Computed values

r2SCAN+rVV10 gives BaPdPt$_2$O$_6$ in Cmmm a volume of 12.8 Å³ per atom.
HSE predicts that Al$_4$AuCu in I422 has a volume of 16.1 Å³ per atom.
SG4 predicts that Zr$_4$SnC$_2$As in P$\bar{6}$m2 has a volume of 16.8 Å³ per atom.
As measured, CO2 (Pa-3) has a volume of 14.82 Å³/atom (150 K, diffraction). vdW-DF2 predicts that CO$_2$ (carbon dioxide) in Pa$\bar{3}$ has a volume of 14.4 Å³ per atom.
rVV10 gives NbHfS4 in P-6m2 a volume of 21.3 Å³ per atom.
HSE gives Pt$_3$Pd$_3$Ag$_3$AlIn$_2$ in Cmm2 a volume of 16.4 Å³ per atom.
rVV10 predicts that BiSb$_3$Se$_4$Te$_2$ in Pm has a volume of 30.7 Å³ per atom.
PBE0-1/3 predicts that AgCuIn$_2$Se$_4$ in I$\bar{4}$ (external pressure of 4 GPa) has a volume of 24.7 Å³ per atom.
GGA-PBEsol predicts that Ti2WPd in Immm has a volume of 15.1 Å³ per atom.
SCAN gives La$_3$MnSb in P4mm a volume of 28.2 Å³ per atom.
r²SCAN gives La$_2$Ge$_2$Se in R$\bar{3}$m (external pressure of 8 GPa) a volume of 23.7 Å³ per atom.
optB86b-vdW gives CoNi$_3$Si$_8$ in Cmmm a volume of 13.1 Å³ per atom.